Simulation summary

Compound  Symmetry  Case  Functional  Remark  Mean atomic volume [Å^3/atom]  observed
Al2Ga2PSb3  Amm2  -  PET-OMat-S (machine-learned potential)  -  27.7  -
V3Ta2  Fmmm  -  MACE-MPA-0 (machine-learned potential)  -  15.6  -
ZnTlAs3O6  R3  -  OFR2  -  17.2  -
CdI2-type HfS2  -  -  rVV10  -  22.7  -
WMgF6  Fm-3m  -  r²SCAN  -  15.2  -
Al3GaN2P2  P3m1  -  r²SCAN  -  15.3  -
InPtRh2  P4/mmm  -  GGA-PBEsol  -  15.2  -
BiCsN  C2/m  -  r²SCAN  -  37.9  -
B1 CdO  -  under biaxial strain of -0.8% in the (001) plane  TM  -  13.1  unstrained CdO (Fm-3m): volume = 12.95 Å³/atom (diffraction)
Pt2Ta2HfS10  C2/m  under biaxial strain of +1.5% in the (100) plane  r²SCAN+D3(BJ)  -  20.5  -
BeCsAs  P-6m2  -  GGA-PBEsol  -  25.5  -
InCu2Sc3  P4/mmm  -  r²SCAN+SOC  -  18.7  -
Ga2AgSc3  P4/mmm  -  HSE  -  19.3  -
W3S8O  Cmmm  under 4 GPa pressure  r²SCAN  -  25.2  -
AgKC2  P4/mmm  under biaxial strain of -1.5% in the (110) plane  HSE  -  24.1  -
KSe  Cmce  -  DFT-LDA  doubtful: it relaxed to a cell whose proportions differ from the given one's by over 8%  29.6  -